DFT results

BiSbSeSTe in Cm by PBE+D3(BJ) -> volume 28 Å³ per atom
ilmenite-type AgBiO3 by SevenNet-l3i5 (machine-learned potential) -> volume 15 Å³ per atom [experiment: volume 14.81 Å³/atom (diffraction)]
CaC2-II by PET-OMat-S (machine-learned potential) -> volume 16 Å³ per atom [experiment: CaC2 (P-1): volume 16.32 Å³/atom (diffraction)]
Pb9Cd3SeS5Te6 in Cm by DFT-PBEsol -> volume 28 Å³ per atom
Ru-Ga compound Ru3Ga in I4/mmm by DFT (r2SCAN) -> volume 14 Å³ per atom
Na2AgIn3S6 in C2/m by DFT (r2SCAN) -> volume 21 Å³ per atom
titanium tantalum silicide (TiTaSi4) in Amm2 by DFT-PBEsol -> volume 14 Å³ per atom
hafnium zirconium oxide (HfZrO4) in Pmmn by DFT-PBE -> volume 11 Å³ per atom
Sr-Hf compound SrHf5 in P2/m by PET-OMat-S (machine-learned potential) -> volume 25 Å³ per atom
Li2Fe2PSb in P4mm by DFT-PBEsol -> volume 15 Å³ per atom
rock-salt YBi by MACE-MPA-0 (machine-learned potential) -> volume 32 Å³ per atom
CsCl-type LiAg in Pm-3m by SevenNet-0 (machine-learned potential) -> volume 16 Å³ per atom [experiment: volume 15.90 Å³/atom (diffraction)]
tantalum oxide (Ta2O5) in Pbam by MACE-MPA-0 (machine-learned potential) -> volume 17 Å³ per atom [experiment: Ta2O5 (Pmmm): volume 12.73 Å³/atom (diffraction)]
indium gallium aluminum nitride (InGaAlN3) in P21 by DFT-PBEsol -> volume 12 Å³ per atom
sodium lutetium oxide (NaLuO2) in I41/amd by DFT-PBE -> volume 13 Å³ per atom
BaSrTiSnO6 in I-4 by rigid-ion Morse (force field) (remark: doubtful) -> volume 13 Å³ per atom
cubic AlAs by DFT-PBE -> volume 24 Å³ per atom [experiment: volume 22.67 Å³/atom (diffraction)]
Ti-Nb-Ru-Al compound TiNbRuAl2 in I4mm by DFT (r2SCAN) -> volume 15 Å³ per atom
cadmium mercury sulfide (CdHg4S5) in Imm2 by Stillinger-Weber (force field) -> volume 25 Å³ per atom
Ba4Zn3CdO4Se4 in Pm by DFT-PBE -> volume 24 Å³ per atom
WMoS2Te2 in Cm by PET-OMAD-S+D3(BJ) (machine-learned potential) -> volume 19 Å³ per atom
La-Pd compound LaPd5 in P6/mmm by DFT-PBEsol -> volume 18 Å³ per atom [experiment: volume 17.97 Å³/atom (diffraction)]
Li4Zn4AsP3 in P-43m by DFT-PBEsol -> volume 16 Å³ per atom
Eu-Pt-Ga compound EuPtGa3 in Fmm2 by DFT-PBEsol -> volume 19 Å³ per atom
MnP-type PdGe in Pnma by DFT (r2SCAN) -> volume 16 Å³ per atom [experiment: volume 15.75 Å³/atom (diffraction)]
hafnium tungsten oxide (HfW3O8) in P1 by DFT-PBE -> volume 11 Å³ per atom
2H delafossite CuAlO2 by DFT-PBEsol -> volume 10 Å³ per atom [experiment: volume 9.99 Å³/atom (diffraction)]
PtNiGeSi in P21/m by DFT-PBE -> volume 15 Å³ per atom
Mg-Cd compound MgCd in Amm2 by DFT-PBEsol -> volume 21 Å³ per atom [experiment: MgCd (Pmma): volume 21.31 Å³/atom (diffraction)]
W-Mo compound WMo in Ama2 by EAM (force field) -> volume 17 Å³ per atom
Cs2NbSbW2O12 in C2/m by PET-MAD-S 1.6+D3(BJ) (machine-learned potential) -> volume 15 Å³ per atom
lanthanum sulfide (LaS) in I4/mmm by WC -> volume 25 Å³ per atom [experiment: LaS (Fm-3m): volume 25.08 Å³/atom (diffraction)]